DFT results

Formula  Space group  Case  Method  Remark  Result  measured
PdSbI  No. 29  (001) biaxial strain, ε = -1.5%  rev-vdW-DF2  -  volume per atom 26.7 A^3/atom  -
Gd2Co2Ni7Sn  No. 65  -  PBE+U  -  formation energy from the elements -0.28 eV per atom  -
epsilon-tantalum nitride  No. 189  (0001) biaxial strain, ε = +1.5%  PET-OMAD-S (machine-learned potential)  -  volume per atom 11.5 A^3/atom  unstrained TaN (P-62m): volume = 11.34 Å³/atom (diffraction)
SiMoN2Cl4  No. 38  -  rev-vdW-DF2  -  theoretical minimum direct energy gap 1.867 eV  -
ScBiRu2O6  No. 123  -  DFT (r2SCAN)  doubtful: it includes the strain energy of another functional's geometry  formation energy from the elements -1.25 eV per atom  -
In2GaAlN4  No. 156  +1.2% uniaxial strain parallel to [0001]  DFT (PBEsol)  -  CBM effective mass 0.08 mₑ  -
zinc-blende gallium nitride  No. 216  +2.25% uniaxial strain parallel to [001]  r²SCAN+D3(BJ)  -  volume per atom 11.7 A^3/atom  unstrained GaN (P63mc): volume = 11.52 Å³/atom (diffraction)
AuAlO2  No. 123  -  PBE+D3(BJ)  -  density ρ 8.439 g/cm3; mean distance to the closest neighbouring atom 2.015 Å; length of lattice vector a 3.611 Å; unit-cell edge length c 3.862 Å; mean Al-site bond distance (CN = 4) 1.806 Å  -
fluorite-type cobalt disilicide  No. 225  (001) biaxial strain, ε = +1.2%  CHGNet 0.3.0 (machine-learned potential)  -  wavenumber of the lowest-lying optical phonon at the Brillouin zone centre (negative if imaginary) 29.10 cm^-1  -
HgIn  No. 166  (0001) biaxial strain, ε = +1.2%  PET-OMAD-S (machine-learned potential)  -  volume per atom 24.8 A^3/atom  unstrained HgIn (R-3m): volume = 24.34 Å³/atom (diffraction)
SbBN2  P-6m2  -  vdW-DF-cx  -  theoretical VBM–CBM gap 0.00 eV  -
Mg3Ti2O7  No. 36  (001) biaxial strain, ε = +1.2%  DFT (PBEsol)  -  distance from Ti to its farthest first-shell neighbor 2.043 Å; strain perpendicular to the (001) plane -0.850 %  -
Mg2MnNb2O8  C2/c  -  DFT (r2SCAN)  -  largest single-site spin moment (m_max) 4.510 μB  -
CSi2O6  No. 5  -  GW (G0W0 from PBE)  -  theoretical VBM–CBM gap 9.03 eV  -
CrNbSe4  -  two-dimensional crystal, +2.4% in-plane biaxial strain  MACE-MPA-0 (machine-learned potential)  -  ΔE vs. the undeformed cell 5.192 meV/atom; average in-plane stress (tensile positive) 0.918 N/m  -
rock-salt silver bromide  -  -  DFT (PBEsol)  -  volume per atom 23.0 A^3/atom  volume = 24.04 Å³/atom (diffraction)